Simulation summary

HISS+SOC run on Al4NAs2Bi in I-4 finished: calculated bandgap = 0.36 eV
optB88-vdW run on tetragonal silver gallium oxide in I-42d, +2.4% strain along the [110] axis, no transverse cell relaxation (remark: doubtful: the gap is so narrow that the bands may be crossed or inverted) finished: calculated bandgap = 0.10 eV; vs observed: unstrained AgGaO2 (β, cristobalite type): band gap 2.18 eV
rVV10 run on 4H-tin disulfide, +1.5% shear deformation between [1-100] and [11-20] finished: calculated bandgap = 0.78 eV; vs observed: unstrained SnS2 (4-layer polytype, P63mc): band gap 2.22 eV (optical absorption)
B3LYP run on Y3CuS6 in P-1 finished: calculated bandgap = 1.04 eV
LDA run on tetragonal Mg3RhAg2 in P4/mmm finished: calculated bandgap = 0.00 eV
HSE06+D3(BJ) run on CH5NO2 in Pc, at 1 GPa finished: calculated bandgap = 6.56 eV
vdW-DF2 run on rhombohedral CdZn4Se5 in R3m finished: calculated bandgap = 0.34 eV; vs observed: Cd0.2Zn0.8Se (alloy, zincblende, F-43m): band gap 2.37 eV (film, 300 K, spectroscopic ellipsometry)
PBEsol run on rhombohedral KTlPb2Cl6 in R3 finished: calculated bandgap = 2.91 eV
DD-RSH-CAM run on InNbO4 in P2/c finished: calculated bandgap = 6.02 eV
AM05 run on tetragonal Sr2F2ClBr in P4mm, at the lattice parameters of Ba2F2ClBr finished: calculated bandgap = 4.72 eV
rVV10 run on SnGe2SiS8 in P-4 finished: calculated bandgap = 2.35 eV
HSE06 run on orthorhombic Pt4AgTiCu4 in Pmmm, under an applied pressure of 5 GPa finished: calculated bandgap = 0.00 eV
OFR2 run on hexagonal Y3AgAl3Ge2 in P-62m finished: calculated bandgap = 0.00 eV
HSE06 run on tetragonal PtNi2Si3 in P4/mmm finished: calculated bandgap = 0.00 eV
TPSSh run on tetragonal K2TeBr4I2 in I4/m, (001) in-plane biaxial strain of +1.5% finished: calculated bandgap = 2.36 eV
HISS run on cubic VRh3 in Pm-3m, +2.4% strain along the [001] axis, no transverse cell relaxation finished: calculated bandgap = 0.00 eV
HSE06 run on K2MgSnTe4 in I-42m finished: calculated bandgap = 1.74 eV
HISS+SOC run on SrW2O6 in C2/m, -1.5% biaxial strain in the (001) plane finished: calculated bandgap = 3.05 eV
HSE06 run on rhombohedral Sn2Pb3Se2Te3 in R3m finished: calculated bandgap = 0.59 eV
LDA run on hexagonal La2PtCuGe2 in P-6m2 finished: calculated bandgap = 0.00 eV
r²SCAN run on rhombohedral Ga3B2NAs4 in R3m finished: calculated bandgap = 0.00 eV
LDA run on Ca2Cu2Ga in C2/m finished: calculated bandgap = 0.00 eV
r²SCAN-L run on Zn5SSe4 in R3m finished: calculated bandgap = 1.62 eV; vs observed: ZnS0.2Se0.8 (P63mc): band gap 2.84 eV (nanostructure, UV-vis absorption edge)
HISS run on ThCr2Si2-type LaCo2Si2 finished: calculated bandgap = 0.00 eV